Calculated properties

crystal & space group & case & experiment & theory & calculated bandgap energy [eV] \\
\hline
Sr$_4$RhGe & C2/c & - & - & r2SCAN meta-GGA & 0.0 \\
PaNpO$_4$ & R$\bar{3}$m & - & - & HSE06 hybrid DFT & 1.4 \\
Ag$_2$CdGeTe$_3$Se & Cm & - & - & GW (G₀W₀@HSE06) & 0.8 \\
SrCd2Sb2 & P-3m1 & - & - & revTPSS & 0.1 \\
RbUS$_2$ & R$\bar{3}$m & - & - & HSE06 hybrid DFT & 0.4 \\
kesterite Cu2ZnGeS4 & - & r2SCAN-optimized structure & band gap 2.07 eV (300 K, optical transmission) & G₀W₀@r²SCAN & 1.9 \\
CdSn$_{0.9}$Ge$_{0.1}$As$_2$ & I$\bar{4}$2d & random substitutional alloy & - & HSE06 hybrid DFT & 0.3 \\
AgInW$_2$O$_8$ & P2/c & - & AgInW2O8 (P2/c): band gap 3.12 eV (nanostructure, UV-vis diffuse reflectance) & GW (G₀W₀@r²SCAN) & 4.0 \\
Rb2Cu2TiS4 & P42/mcm & on the r2SCAN structure & band gap 2.19 eV (optical absorption) & G₀W₀@r²SCAN, plus r²SCAN's shift by spin-orbit coupling & 3.0 \\
K2NiI2Br2 & Fmmm & - & - & r²SCAN+U+rVV10 & 1.3 \\
PaOBr$_3$ & C2/m & - & - & GW (G₀W₀@r²SCAN) & 3.8 \\
K$_2$AmTeO$_6$ & Fm$\bar{3}$m & - & - & HSE06 hybrid DFT & 2.1 \\
Pb$_2$VO$_2$(SeO$_3$)$_2$Cl & P2$_1$ & using the r²SCAN-relaxed structure & Pb2VO2(SeO3)2Cl (monoclinic): band gap 2.41 eV & G₀W₀@PBE & 3.1 \\
tetragonal PdS & - & - & band gap 1.6 eV & GW (G₀W₀@HSE06) & 0.8 \\
K$_2$U$_3$O$_8$(TeO$_3$)$_2$ & P$\bar{1}$ & - & - & GW (G₀W₀@r²SCAN) & 4.2 \\
Ba2LaCu5S6 & C2/m & - & - & GW (G₀W₀@r²SCAN) & 2.0 \\